Crystal, Space group, System, experimental value, Functional, Remark, Result
Y2MoO2, I4/mmm, -, -, r2SCAN+SOC, not the ground state, "near-Fermi-level density of states (DOS, window half-width ≈ 0.2 eV) 0.144 states/eV per atom; maximum spin magnetic moment on a single atom 3.118 μ_B; largest single-atom μ_orb (magnitude) 0.007 μ_B"
wurtzite cadmium oxide, -, -, CdO (Fm-3m): volume 12.94 Å³/atom (diffraction), DFT-PBEsol, -, V/N 16.1 Å³/atom
cubic AlCuIr2, Fm-3m, -, -, HISS, -, V/N 13.0 Å³/atom
Ta3Mo2, R-3m, -, -, hybrid DFT (HSE06), -, calculated VBM–CBM gap 0.00 eV
NiPd2Cu3P6, R-3, -, -, DFT-PBEsol, -, "near-Fermi-level density of states (DOS, window half-width ≈ 0.4 eV) 0.401 states/eV per atom; polycrystalline shear modulus in the Voigt-Reuss-Hill approximation 31.04 GPa; modulus of elasticity (Hill average) 86.72 GPa; highest Γ-point phonon frequency of the simulation cell 340.6 cm-1; enthalpy of mixing ΔH_mix from the P-3m1 end members NiCuP2 and PdCuP2 17.94 meV atom⁻¹; Poisson's ratio from the Hill-averaged bulk and shear moduli 0.397"
LaFClI, R3m, "+1.5% biaxial strain in the (0001) plane, other dimensions held", -, MGGAC, -, calculated VBM–CBM gap 3.81 eV
SrPd2P2, P4/mmm, -, -, DFT-PBEsol, without LO-TO splitting, highest phonon wavenumber at q = 0 (without LO–TO splitting) 313 cm-1
tetragonal AlN7Sc6, I4/mmm, -, -, DFT (r2SCAN), -, mh* (harmonic average over directions) 0.352 m₀
tetragonal Cu3Ti, P4/mmm, -, -, DFT-PBEsol, -, "product of resistivity and electron mean free path, averaged over directions 7.420 10⁻¹⁶ Ω m²; ρλ perpendicular to the c-axis 6.486 10⁻¹⁶ Ω m²; ρλ along the c-axis 10.42 10⁻¹⁶ Ω m²; Poisson's ratio from the Hill-averaged bulk and shear moduli 0.362; speed of sound (longitudinal, polycrystalline) 5.155 km/s; transverse sound velocity vt of the polycrystalline aggregate 2.395 km/s"
tetragonal Cl2CsRb, P4/mmm, -, -, DFT (LDA), -, average electron effective mass 0.33 m₀
Sc4PAs3, Cmmm, -3% uniaxial strain along [010], -, PET-OMat-S (machine-learned potential), -, energy difference ΔE with respect to the unstrained lattice 11.97 meV atom⁻¹; uniaxial tensile stress (negative in compression) -6.693 GPa
cubic CuMgNiSc, F-43m, -, -, SCAN, -, V/N 15.2 Å³/atom
Ag2ZnCl4, I-42m, -, -, DFT-PBEsol, -, direction-averaged optical dielectric constant 3.415; mean long-wavelength refractive index 1.848; optical birefringence (extraordinary minus ordinary) -0.017
monoclinic HfO8Si2Sn, C2/m, -, -, DFT-PBEsol, -, "mh* (harmonic average over directions) 1.532 m₀; polycrystalline shear modulus in the Voigt-Reuss-Hill approximation 130.7 GPa; modulus of elasticity (Hill average) 333.3 GPa; Poisson's ratio from the Hill-averaged bulk and shear moduli 0.275; speed of sound (longitudinal, polycrystalline) 7.971 km/s"
cubic CuNi4Ti, F-43m, on the lattice of ScNi4Cu, -, hybrid DFT (HSE06), -, calculated VBM–CBM gap 0.00 eV
Zr2Sn, I4/mmm, -, -, MACE-MPA-0 (machine-learned potential), -, ΔEf -0.43 eV atom⁻¹
rhombohedral Mo3Sn2V3, R32, -, -, hybrid DFT (HSE06), -, V/N 15.4 Å³/atom
GeSe2O6, P21/c, -, -, DFT-PBEsol, -, direction-averaged optical dielectric constant 3.669; mean long-wavelength refractive index 1.915
BiGaO3, Pcca, +1.2% uniaxial strain along [001], -, DFT-PBEsol, -, V/N 13.9 Å³/atom
tetragonal CaNRu, P42/mmc, -, -, DFT (r2SCAN), -, calculated density 5.449 g cm⁻³; mean nearest-neighbour distance 2.090 Å; a 3.754 Å; lattice constant c 6.711 Å; mean Ru-site bond distance (CN = 2) 1.877 Å
tetragonal La2MgO6Si, I4/m, -, -, HSE06+BSE, -, refractive index at λ = 589 nm from the Bethe–Salpeter equation 2.134
tetragonal MoNbTiZn, P4mm, -, -, N12, -, ΔEf -0.13 eV atom⁻¹
HgP2, Pna21, -, -, PET-OMat-S+D3(BJ) (machine-learned potential), -, ΔEf 0.08 eV atom⁻¹
HfZn3, Pm-3m, -, -, DFT-PBEsol, -, bulk elastic modulus 117 GPa